Calculated properties

- HoFeO3 [Pnma]: r2SCAN+D4 cell parameter a 5.577 angstrom, length of lattice vector b 7.553 angstrom, c lattice constant 5.221 angstrom; vs experimental value: a = 5.283, b = 5.591, c = 7.61 Å (orthorhombic GdFeO3-type perovskite, 300 K, Pbnm setting, powder XRD, on the paper's own axes)
- xenotime ErPO4: r2SCAN+D4 cell parameter a 6.815 angstrom, c lattice constant 5.963 angstrom; vs experimental value: a = 6.851, c = 5.997 Å (diffraction)
- BaLa2In2Se7 [#55]: r2SCAN cell parameter a 12.230 angstrom, length of lattice vector b 13.062 angstrom, c lattice constant 4.223 angstrom
- W5B21 [P63/m]: r2SCAN+rVV10 cell parameter a 8.960 angstrom, c lattice constant 6.336 angstrom
- gahnite (ZnAl2O4): r2SCANh cell parameter a 8.058 angstrom; vs experimental value: a = 8.086 Å (spinel, X-ray diffraction)
- beta-Ga2Se3 [Cc]: r2SCAN0 cell parameter a 6.699 angstrom, length of lattice vector b 11.778 angstrom, c lattice constant 6.662 angstrom, β 108.56 degrees; vs experimental value: a = 6.661, b = 11.652, c = 6.649 Å (X-ray powder diffraction, on the paper's own axes)
- SrCu2O2 [#141]: PBEsol cell parameter a 5.422 angstrom, c lattice constant 9.751 angstrom; vs experimental value: a = 5.469, c = 9.826 Å (powder)
- SrSn2Se4 [#43]: HSE06 (remark: it relaxed far from the starting structure) cell parameter a 21.435 angstrom, length of lattice vector b 21.312 angstrom, c lattice constant 15.430 angstrom; vs experimental value: a = 21.892, b = 21.893, c = 13.547 Å (293 K, diffraction, on the paper's own axes)
- LiNbO3-type LiTaO3: revPBE+D3 cell parameter a 5.136 angstrom, c lattice constant 13.819 angstrom; vs experimental value: a = 5.154, c = 13.781 Å (single crystal, 298 K, congruent composition)
- orthorhombic perovskite SrZrO3 [#62]: BEEF-vdW cell parameter a 5.893 angstrom, length of lattice vector b 8.285 angstrom, c lattice constant 5.846 angstrom; vs experimental value: a = 4.101 Å (perovskite, on the paper's own axes)
- β-KBiSe2: PBE0 cell parameter a 4.269 angstrom, c lattice constant 23.153 angstrom; vs experimental value: a = 4.264, c = 23.029 Å (298 K, diffraction)
- RhGa3 [#136]: HSE06 cell parameter a 6.483 angstrom, c lattice constant 6.577 angstrom; vs experimental value: a = 6.481, c = 6.527 Å (powder XRD)
- NaInTe2 [#140]: r2SCAN cell parameter a 8.381 angstrom, c lattice constant 7.250 angstrom; vs experimental value: a = 8.33 Å
- antifluorite K2Se [#225]: vdW-DF-cx cell parameter a 7.655 angstrom; vs experimental value: a = 7.68 Å (fluorite, X-ray diffraction)
- stannite Cu2CoSnS4: HSEsol cell parameter a 5.352 angstrom, c lattice constant 10.718 angstrom; vs experimental value: a = 5.4, c = 10.796 Å (stannite, powder XRD)
- half-Heusler MnPtSn [#216]: LAK cell parameter a 6.316 angstrom; vs experimental value: a = 6.264 Å (diffraction)
- rutile-type RuO2: SCAN cell parameter a 4.497 angstrom, c lattice constant 3.105 angstrom; vs experimental value: a = 4.49, c = 3.106 Å
- tetragonal Nb5Ge3: r2SCAN+D4 cell parameter a 10.171 angstrom, c lattice constant 5.126 angstrom; vs experimental value: a = 10.14, c = 5.15 Å (W5Si3 type)
- CuHg(SeO3)2 [P21/c]: vdW-DF-cx cell parameter a 7.599 angstrom, length of lattice vector b 10.443 angstrom, c lattice constant 7.358 angstrom, β 94.20 degrees
- Pb7Bi4Se13 [C2/m]: rev-vdW-DF2 cell parameter a 14.174 angstrom, length of lattice vector b 4.250 angstrom, c lattice constant 23.701 angstrom, β 96.79 degrees; vs experimental value: a = 13.991, b = 4.262, c = 23.432 Å (300 K, on the paper's own axes)
- diamond (C): r2SCAN cell parameter a 3.559 angstrom; vs experimental value: a = 3.567 Å (diamond, natural diamond)
- MgAgAs-type HfNiSn: r2SCAN+rVV10 cell parameter a 6.056 angstrom; vs experimental value: a = 6.091 Å (powder XRD)
- orthorhombic Al2W3O12: SCAN cell parameter a 12.543 angstrom, length of lattice vector b 9.037 angstrom, c lattice constant 9.131 angstrom
- cubic Laves phase ZrFe2: HSEsol cell parameter a 7.141 angstrom; vs experimental value: a = 7.04 Å (MgCu2 type (C15))
- monazite-type CePO4: revPBE cell parameter a 6.542 angstrom, length of lattice vector b 7.171 angstrom, c lattice constant 8.331 angstrom, β 125.35 degrees; vs experimental value: b = 7.016 Å (diffraction, on the paper's own axes)
- orthorhombic BeSiN2 [Pna21]: r2SCAN cell parameter a 4.971 angstrom, length of lattice vector b 5.741 angstrom, c lattice constant 4.673 angstrom; vs experimental value: a = 4.977, b = 5.747, c = 4.674 Å (diffraction, on the paper's own axes)
- skutterudite IrSb3: r2SCAN+D3 cell parameter a 9.282 angstrom; vs experimental value: a = 9.253 Å
- Cs5P5Se12 [#81]: revPBE+D3 cell parameter a 13.776 angstrom, c lattice constant 7.566 angstrom; vs experimental value: a = 13.968, c = 7.546 Å (292 K, diffraction)
- K2Mn(SO4)2·2H2O [#2]: vdW-DF2 cell parameter a 6.618 angstrom, length of lattice vector b 7.445 angstrom, c lattice constant 10.923 angstrom, interaxial angle alpha 72.60 degrees, β 74.10 degrees, γ 69.88 degrees
- scheelite-type CaWO4: AM05 cell parameter a 5.246 angstrom, c lattice constant 11.333 angstrom; vs experimental value: a = 5.24, c = 11.38 Å (scheelite)
- A15 V3Ge [#223]: rev-vdW-DF2 cell parameter a 4.732 angstrom; vs experimental value: a = 4.78 Å (A15)
- Hf3Ge2 [#127]: vdW-DF-cx cell parameter a 7.090 angstrom, c lattice constant 3.652 angstrom; vs experimental value: a = 7.06, c = 3.72 Å (U3Si2 type)